Calculated properties

crystal  symmetry  system  lab value  functional  remark  magnetization M [μ_B/atom]
Ce2Ir3PdSi4  P-4m2  at 2.5 GPa  -  r²SCAN  -  0.1
beta-USi$_{2}$  P6/mmm  +3% biaxial strain in (10-10), no Poisson relaxation  -  PBEsol+SOC  -  0.4
Fe$_{7}$Co$_{3}$PdNi$_{3}$  P4mm  -  -  r²SCAN  doubtful: it relaxed to a cell whose proportions differ from the given one's by over 8%  2.1
PuSb  Fm-3m  -  net moment 0.335 μB/atom (by magnetisation measurements)  PBEsol+SOC  -  2.3